ordered Cd$_{0.25}$Zn$_{0.75}$S in P$\bar{4}$m2, #115, Ga substituting for Zn (site 1 of 2), 1 in 12 | DFT-HSE06 | calculated widest gap in the density of states around E$_F$ 2.433 eV | calculated ε(lowest unoccupied) − ε(highest occupied) 0.000 eV [observed: Cd0.25Zn0.75S (alloy, P63mc): band gap 3.2 eV (film, optical absorption)]
CsOsNO$_3$ in Pnma, #62 | GAM | calculated widest gap in the density of states around E$_F$ 2.907 eV | calculated ε(lowest unoccupied) − ε(highest occupied) 2.907 eV
(110) SrScAgSSe$_2$ surface in Cmcm, #63, 7.7 Å film | MS1 (remark: doubtful: it includes the strain energy of another functional's geometry) | surface energy σ 0.53 J/m2
D019 WIr$_3$ in P6$_3$/mmc, #194 | BLYP | formation energy from the elements -0.34 eV per atom
ordered ZnS$_{0.5}$Se$_{0.25}$Te$_{0.25}$ in Pm, #6, Al substituting for Zn (next to 3 S and 1 Se), under -2.4% of biaxial strain in the (001) plane ({10-10} on the underlying hexagonal axes), 25% Al | DFT-HSE06 | calculated widest gap in the density of states around E$_F$ 0.585 eV | calculated ε(lowest unoccupied) − ε(highest occupied) 0.000 eV
Sr$_2$Zn$_4$In$_3$Ge in C222, #21 | DFT-r2SCAN | DOS near E$_F$ (about ±0.4 eV) 0.339 states/eV per atom
(010) Ba$_3$Ga$_2$Ge$_2$ surface in Immm, #71, 7.5 Å film | DFT-r2SCAN | mean nearest-neighbour distance 2.932 Å | slab thickness between the outermost nuclei 5.431 Å | smallest interatomic separation 2.525 Å
SrMg2P2O8 in P-3, (10-11) surface, 11.8 Å film | HSE12s | valence band maximum below the vacuum level 7.89 eV
Au$_{12}$CuIn$_3$ in Amm2, #38, neutral vacancy on the Au sublattice (site 1 of 7), 32-atom cell, from the pure elements | DFT-PBEsol | energy of formation 0.62 eV
CdAl$_2$SnO$_6$ in P$\bar{3}$m1, #164, Bi substituting for Cd, 1 in 4 | DFT (LDA) (remark: doubtful: it includes the strain energy of another functional's geometry) | substitution energy -1.02 eV
(0001) C40 TaGe$_2$ surface, 11.2 Å film | DFT-r2SCAN | mean nearest-neighbour distance 2.574 Å | slab thickness between the outermost nuclei 9.618 Å | smallest interatomic separation 2.525 Å
PdSe$_2$ in Pa$\bar{3}$, #205, Mg substituting for Pd, 1 in 8 | HSE12 | DOS near E$_F$ (about ±0.4 eV) 0.364 states/eV per atom
(110) TiFeIrGa surface in F$\bar{4}$3m, #216, 4.2 Å film | vdW-DF2 | magnetization M 0.26 Bohr magnetons per atom
(010) InAlBP$_3$ surface in Imm2, #44, 5.5 Å film | DFT (LDA) (remark: doubtful: it includes the strain energy of another functional's geometry) | surface energy σ 1.06 J/m2
Nb4B2SnP in P-6m2, neutral P vacancy, 32-atom cell, from the pure elements | DFT-PBEsol | energy of formation 3.87 eV
Nb$_5$Mo in P4/mmm, #123 | DFT-r2SCAN | lattice parameter a 3.260 Å | length of lattice vector c 9.896 Å